Formula & Space group & Case & expt. & Method & Remark & Result \\
\hline
TaPd$_{6}$Ni$_{2}$ & C2/m, #12 & - & - & GGA-PBEsol & - & heat of formation -0.23 eV per atom \\
IrCo$_{3}$ & Pm$\bar{3}$m, #221 & - & - & r²SCAN & - & avg. Fermi velocity v$_{F}$ 4.056 10⁵ m/s; maximum spin magnetic moment on a single atom 2.080 μ_B \\
IFCl$_{2}$ & P$\bar{1}$, #2 & - & - & rVV10 & - & bulk modulus B 14 GPa \\
SO2 & Aea2 & - & - & r²SCAN+D3(BJ) & - & hole effective mass m$_{h}$* harmonically averaged over directions 1.850 m_e \\
Pd$_{3}$O$_{8}$ & R$\bar{3}$, #148 & - & - & r²SCAN & - & DOS within ~0.4 eV of E$_{F}$ 0.465 states/eV per atom \\
Ba$_{2}$PdHg$_{3}$Ga$_{4}$ & P$\bar{4}$m2, #115 & - & - & r²SCAN & - & heat of formation -0.47 eV per atom \\
Bi$_{2}$Sb$_{4}$O$_{8}$BrCl & I4/mmm, #139 & - & - & r²SCAN & - & conduction-band effective mass 0.30 m_e \\
monogermane (GeH$_{4}$) & P2$_{1}$2$_{1}$2$_{1}$, #19 & - & - & r²SCAN & - & calculated energy band gap 6.47 eV \\
Pb2CdSnSe4 & P3m1 & - & - & optPBE-vdW & doubtful: it includes the strain energy of another functional's geometry & heat of formation -0.40 eV per atom \\
K$_{2}$ZrTaO$_{6}$ & Fm$\bar{3}$m, #225 & biaxial ε$_{∥}$ = +1.5%, (001) plane & - & GGA-PBEsol & - & DOS within ~0.2 eV of E$_{F}$ 0.529 states/eV per atom; elastic strain energy 7.003 meV atom⁻¹; ⟨σ$_{∥}$⟩ (tension positive) 5.631 GPa \\
LaSm$_{3}$N$_{4}$ & Pm$\bar{3}$m, #221 & uniaxial strain ε = -1.2% along [110] & - & PET-OMat-S (machine-learned potential) & - & average volume per atom 16.8 A^3/atom \\
TiMoRu$_{2}$ & P4/mmm, #123 & biaxial ε$_{∥}$ = +1.6%, (100) plane & - & TPSS & - & avg. Fermi velocity v$_{F}$ 4.285 10⁵ m/s \\
BiO2 & I41/amd & - & BiO2 (C2/c): optical gap 2.0 eV (at an unstated temperature) & BEEF-vdW & - & calculated energy band gap 0.00 eV \\
geikielite (MgTiO3) & R-3 & R-3 order with 25% unlike pairs & MgTiO3 (geikielite, R-3): band gap 3.7 eV & SCAN+rVV10 & - & calculated energy band gap 4.12 eV \\
Ga7N2P5 & I-4m2 & +2.25% uniaxial strain along [001], other dimensions held & - & GGA-PBEsol & doubtful: the gap is so narrow that the bands may be inverted & conduction-band effective mass 0.06 m_e \\
VNi2Al & P4/mmm & -1% biaxial strain in the (001) plane & - & r²SCAN & - & average volume per atom 11.6 A^3/atom \\
Ti$_{4}$FeCo$_{3}$ & I4/mmm, #139 & I4/mmm atomic arrangement with 50% mixed pairs & - & PET-OMat-S (machine-learned potential) & - & heat of formation -0.40 eV per atom \\
TiAl2 & Cmmm & +2.25% biaxial strain in the (100) plane & - & optB86b-vdW & - & DOS within ~0.2 eV of E$_{F}$ 0.439 states/eV per atom \\
Pb2SnZnS4 & Pm & at 8 GPa & - & PET-OMAD-S (machine-learned potential) & - & average volume per atom 21.9 A^3/atom \\
Ge$_{2}$H$_{4}$O$_{2}$SSe & Pc, #7 & at 4 gigapascals & - & HSE06+D3 & - & maximum distance from H to its first-shell neighbors 1.513 angstrom; (V − V$_{0}$)/V$_{0}$ -15.56 % \\
NaBaTiBiO6 & F-43m, no. 216 & - & - & GGA-PBEsol & - & average volume per atom 13.2 A^3/atom \\
CrSn$_{2}$O$_{6}$ & P4$_{2}$/mnm, #136 & uniaxial ε_[110] = -2.4%, ε$_{⊥}$ = 0 & - & r²SCAN & - & strong-absorption onset (α = 10 μm⁻¹) 1.607 eV; reflectance (589 nm) 14.89 %; index of refraction at 589 nm 2.084; imaginary part of the refractive index at 589 nm 0.533; index of refraction at 193 nm 1.935; imaginary part of the refractive index at 193 nm 1.060 \\
MnPdSb4 & P2/m & spins up-up-down-down & - & GGA-PBEsol & - & magnetic moment 0.00 μB/atom \\
Co$_{2}$Ag$_{3}$Cu$_{3}$ & Amm2, #38 & +1.5% [010]/[001] shear strain & - & HSE & - & calculated energy band gap 0.00 eV \\